Simulation summary

DFT-r2SCAN run on barium zirconium selenide in Cmmm finished: volume = 29.1 Å3/atom
DFT-HSE06 run on Zr3PdPt2Zn3In3 in Imm2, under 10 GPa pressure finished: volume = 16.8 Å3/atom
vdW-DF-C09 run on LaRu2GeP in I4mm, (001)-plane biaxial strain: +1% finished: volume = 17.8 Å3/atom
BLYP run on Hf5BN4 in I4/m, under 3 GPa pressure finished: volume = 12.4 Å3/atom
rVV10 run on Se2S in C2, +1% biaxial strain in the (010) plane (remark: doubtful: it relaxed to a cell whose proportions differ from the given one's by over 8%) finished: volume = 25.9 Å3/atom
PET-MAD-S 1.6 (machine-learned potential) run on ordered Ga0.5Al0.5BAs2 in Cm finished: volume = 17.9 Å3/atom
DFT-r2SCAN run on Nb3Ru in Fm-3m, under 5 GPa pressure finished: volume = 16.3 Å3/atom
AM05 run on delafossite CuAlO2 in R-3m, +2% uniaxial strain along [0001] finished: volume = 10.1 Å3/atom; vs observed: unstrained CuAlO2 (R-3m): volume = 10.04 Å³/atom (diffraction)
DFT-HSE06 run on SrAgSi in P6_3/mmc finished: volume = 25.5 Å3/atom
DFT-PBEsol run on LaPd4Cu in Cmmm finished: volume = 17.3 Å3/atom
PET-OMat-S (machine-learned potential) run on NbMo3V8 in P-4m2 finished: volume = 14.6 Å3/atom
DFT (LDA) run on AlSiTe in C2/m finished: volume = 26.0 Å3/atom
B3LYP run on KTlH2Cl4 in I422 finished: volume = 26.5 Å3/atom
SevenNet-0 (machine-learned potential) run on Ni2AuPb in P4/mmm finished: volume = 15.9 Å3/atom
PET-MAD-S 1.6 (machine-learned potential) run on HfTi2Zn in P4/mmm finished: volume = 17.3 Å3/atom
MS0 run on Al5PAsSb3 in Imm2 finished: volume = 26.4 Å3/atom
DFT (LDA) run on WGe2 in I4/mmm finished: volume = 14.6 Å3/atom
DFT-HSE06 run on Sc3ZnAl2 in P4/mmm, +3% biaxial strain in the (110) plane finished: volume = 20.0 Å3/atom
DFT-PBEsol run on CsSnFBr2 in P2_1/m finished: volume = 30.3 Å3/atom
PET-OMat-S (machine-learned potential) run on LaTaN2O in Pmc2_1 finished: volume = 13.6 Å3/atom
DFT-PBEsol run on TiSiC2 in R3m, -1% [0001] uniaxial strain finished: volume = 11.5 Å3/atom
PET-MAD-S 1.6 (machine-learned potential) run on Li2SrSiS4 in I-42m finished: volume = 20.4 Å3/atom
SCAN run on PtCoO2 delafossite, (0001)-plane biaxial strain: +2.4% finished: volume = 10.5 Å3/atom
DFT (LDA) run on moganite (silicon dioxide) finished: volume = 12.1 Å3/atom; vs observed: volume = 12.67 Å³/atom (298 K, diffraction)